Simulation summary

| formula | space group | case | functional | computed lowest direct band-gap energy E_dir [eV] | experimental value |
|---|---|---|---|---|---|
| vacancy-ordered double perovskite Cs2PbCl6 | Fm-3m | +2.25% uniaxial strain along [111] | HSE06@PBE | 2.559 | - |
| ZnTe | F-43m | -1% biaxial strain in the (001) plane | GGA-PBE | 1.087 | unstrained ZnTe (cubic, F-43m): band gap = 2.25 eV (300 K) |
| LaSiGeNbO8 | I-4m2, no. 119 | - | optB88-vdW | 2.742 | - |
| Pb2SSe | P-4m2, no. 115 | - | GGA-PBE | 0.989 | PbS0.5Se0.5 (alloy, Fm-3m): band gap = 0.33 eV (300 K) |